Within PBEsol, Sc₅Ge₃ (P6₃/mcm) is found to have a lattice constant a of 7.876 Å. In the lab, it shows a = 7.94, c = 5.88 Å (hexagonal). lutetium monosilicide (Cmcm) was studied in optB86b-vdW, where its lattice constant a equals 4.126 Å, its lattice constant b equals 10.219 Å and its lattice constant c equals 3.743 Å. Experiment gives it a = 4.15, c = 3.75 Å (on the paper's own axes). Within SCAN, Au₃Hf (Pmmn) is found to have a lattice constant a of 4.781 Å, a lattice constant b of 6.006 Å and a lattice constant c of 4.867 Å. Within r²SCANh, Na2B8O13 (P21/c) is found to have a lattice constant a of 8.368 Å, a lattice constant b of 17.757 Å, a lattice constant c of 6.491 Å and a cell angle β of 97.54 degrees. Within PBEsol, CaCl2-type calcium dibromide is found to have a lattice constant a of 6.496 Å, a lattice constant b of 6.842 Å and a lattice constant c of 4.295 Å. When it is measured, a = 6.584, b = 6.871, c = 4.342 Å (diffraction, on the paper's own axes). Within HSEsol, orthorhombic YbFO is found to have a lattice constant a of 5.514 Å, a lattice constant b of 7.506 Å and a lattice constant c of 5.181 Å. As measured, it has a = 5.557, b = 7.57, c = 5.233 Å (diffraction, on the paper's own axes). spinel zinc manganese oxide was studied in PBE, where its lattice constant a equals 5.732 Å and its lattice constant c equals 9.456 Å. Experimentally, ZnMn2O4 (I41/amd) has a = 5.75, c = 9.17 Å (hetaerolite). Within r²SCAN0, NaCl-type terbium mononitride is found to have a lattice constant a of 4.915 Å. When TbN (Fm-3m) is measured, a = 4.934 Å (NaCl type). hexagonal vanadium disilicide was studied in r²SCAN+rVV10, where its lattice constant a equals 4.523 Å and its lattice constant c equals 6.318 Å. Measurements on VSi2 (P6422) find a = 4.562 Å (hexagonal). TlCr5Se8 (C2/m) was studied in r²SCAN0, where its lattice constant a equals 18.941 Å, its lattice constant b equals 3.663 Å, its lattice constant c equals 9.125 Å and its cell angle β equals 105.42 degrees. Experimentally, TlCr5Se8 (C2/m) has a = 18.699, b = 3.594, c = 8.942 Å (diffraction, on the paper's own axes). Within RPBE, Nb3Au (Pm-3n) is found to have a lattice constant a of 5.266 Å. In the lab, it shows a = 5.203 Å (A15, arc-melted, annealed in vacuum 1 week at 1400 C). rock-salt strontium sulphide was studied in BEEF-vdW, where its lattice constant a equals 6.089 Å. In the lab, it shows a = 6.02 Å (298 K).